Computed values

When Tl6GaSb in P-6m2 is calculated with LDA+SOC (remark: doubtful: it includes the strain energy of another functional's geometry), the formation energy is 0.1 eV/atom. We ran r2SCAN+D3(BJ) on AgPO3 in Fd-3m and found that its volume is 10 Å³/atom. Experimentally, AgPO3 (P21/c) has a volume of 13.11 Å³/atom (diffraction). When rocksalt GeS is calculated with rev-vdW-DF2, the energy relative to the Pnma structure is 45.54 meV/atom. We ran r2SCAN+rVV10 on SnPtS3Se in P3m1 (remark: without LO-TO splitting) and found that its highest zone-center phonon frequency is 343 cm-1. We ran WC on LaYN2 in R-3m and found that its volume is 16 Å³/atom. When TlAgNiF4 in I4mm is calculated with PET-OMat-S (machine-learned potential), the lowest optical phonon at the zone centre (negative if imaginary) is -32.54 cm⁻¹. We ran DFT-PBE on ordered Si0.5Ge0.5 in P1 (at a pressure of 10 GPa) and found that its lattice constant a is 5.550 Å, its lattice constant b is 5.736 Å, its lattice constant c is 5.736 Å, its density is 4.720 g/cm³, its mean distance to the nearest neighbour is 2.339 Å and its shortest distance from Ge to its first shell of neighbours is 2.364 Å. We ran rSCAN on Te in P3121 and found that its volume is 36 Å³/atom. When it is measured, the volume is 33.77 Å³/atom (diffraction). We ran DFT-PBE on IrPS in Pmn21 and found that its volume is 16 Å³/atom. We ran DFT-PBE on LiCdPO4 in I-4 and found that its calculated smallest direct gap is 3.738 eV. When Ag6GeCrS8 in Pm ((010)-plane biaxial strain: -1%) is calculated with DFT-r2SCAN, the calculated smallest direct gap is 0.665 eV. When ordered Hg0.5Zn0.5Te in R3m ((0001)-plane biaxial strain: +3%) is calculated with DFT-PBEsol (remark: without LO-TO splitting), the highest zone-center phonon frequency is 173 cm-1. When ordered Mg0.5Zn0.5O in R3m is calculated with PET-OMAD-S (machine-learned potential), the volume is 12 Å³/atom. We ran RPBE on Cd3AlGaSnO8 in Cm and found that its calculated band gap is 0.7 eV. When rocksalt MgS ((001) plane strained biaxially by +2%, remaining dimensions unchanged) is calculated with DFT-PBEsol, the static dielectric constant is 18. Measurements on unstrained MgS (rock salt, Fm-3m) find a static permittivity of 11. We ran DFT-r2SCAN on HfSi4CGe4 in R3m (at a pressure of 2.5 GPa) and found that its volume is 19 Å³/atom. We ran optB88-vdW on InB4N5 in R3m and found that its volume is 8 Å³/atom. When Be2LuN2Cl in P-6m2 is calculated with DFT-PBE, the mean electronic relative permittivity is 6.162 and the long-wavelength refractive index (mean over directions) is 2.482. When FeB-type TiSi in Pnma (+1% uniaxial strain along [001]) is calculated with DFT-r2SCAN, the longest distance from Si to its first shell of neighbours is 2.764 Å and the mean transverse strain is -0.214 %. When InAl2P3 in Imm2 (keeping the InAl2As3 lattice) is calculated with PET-OMAD-S (machine-learned potential), the bulk modulus is 46 GPa. When RbNaSeO4 in P-3m1 is calculated with MACE-MPA-0+D3(BJ) (machine-learned potential), the formation energy is -1.6 eV/atom. We ran DFT-PBEsol on ordered Cd0.5Hg0.5S in P3m1 ((10-10) plane strained biaxially by -3.6%, remaining dimensions unchanged) and found that its mean distance to the nearest neighbour is 2.473 Å, its shortest distance from S to its first shell of neighbours is 2.467 Å and its longest distance from S to its first shell of neighbours is 2.496 Å. When ordered Ta1.5Nb1.5CP2 in P-3m1 is calculated with MACE-MPA-0 (machine-learned potential), the volume is 14 Å³/atom. We ran MACE-MPA-0 (machine-learned potential) on Sc2TeO6 in R-3 and found that its volume is 15 Å³/atom.